formula & symmetry & system & theory & result & measured \\
\hline
TiVC & R3m & - & MACE-MPA-0 (machine-learned potential) & formation energy -0.5 eV per atom & - \\
Janus SnSSe & P3m1 & +2.4% uniaxial strain along [11-20] & PBE+D3(BJ) & volume 24 Å³ per atom & - \\
orthorhombic BeGeCTe & I2$_{1}$2$_{1}$2$_{1}$ & - & PET-MAD-S 1.6 (machine-learned potential) & volume 17 Å³ per atom & - \\
triclinic Co$_{3}$CaK$_{4}$F$_{12}$ & P$\bar{1}$ & - & PBE+U & lattice constant a 6.018 Å; lattice constant b 6.047 Å; lattice constant c 10.43 Å & - \\
wurtzite indium(III) arsenide & P6$_{3}$mc & - & r2SCAN meta-GGA & volume 28 Å³ per atom & InAs (F-43m): volume = 27.79 Å³/atom (diffraction) \\
MnTi2O5 & Cmcm & - & PBE+U & formation energy -3.2 eV per atom & - \\
rhombohedral NbBiLi$_{2}$O$_{6}$ & R$\bar{3}$ & - & HSE06@PBE & calculated band gap 2.6 eV & - \\
tetragonal MoW$_{2}$O$_{9}$ & P4/mmm & at 2 GPa & r2SCAN meta-GGA & lattice constant a 3.793 Å; lattice constant c 11.38 Å; density 6.162 g/cm³; mean distance to the nearest neighbour 1.895 Å; shortest distance from W to its first shell of neighbours 1.897 Å; longest distance from W to its first shell of neighbours 1.901 Å & - \\
fluorite-type PtGa2 & Fm-3m & - & DFT-LDA & calculated band gap 0.0 eV & band gap = 0 eV (CaF2 type, a metal, no gap) \\
orthorhombic MoW & Cmmm & - & DFT-LDA & density of states within about 0.2 eV of the Fermi level 0.534 states/eV per atom & - \\
rhombohedral NbTaK$_{2}$O$_{6}$ & R3m & - & DFT (PBEsol) & calculated smallest direct gap 1.969 eV & - \\
chalcopyrite BeSiN2 & I-42d & -1.6% uniaxial strain along [001] & DFT (PBEsol) & mean transverse strain 0.512 % & - \\